- KAgNb2O6 (space group R3): r²SCAN V/N 13 Å³/atom
- Sr₂Na₂O₃ (space group R3̄m): r2SCAN+rVV10 V/N 15 Å³/atom
- Fe3RuN (space group Pm-3m): r²SCAN V/N 11 Å³/atom
- CsPtAg (space group P-6m2): r²SCAN V/N 32 Å³/atom
- LaSbSe (space group P4/nmm): r²SCAN V/N 28 Å³/atom
- Hg2I3Cl (space group C2): HSE06+D3 V/N 36 Å³/atom
- CdCaBa (space group I4mm): GGA-PBEsol V/N 37 Å³/atom
- SrH₂ (space group P4/nmm): HSE V/N 15 Å³/atom [experimental value: SrH2 (Pnma): volume 14.93 Å³/atom (293 K, diffraction)]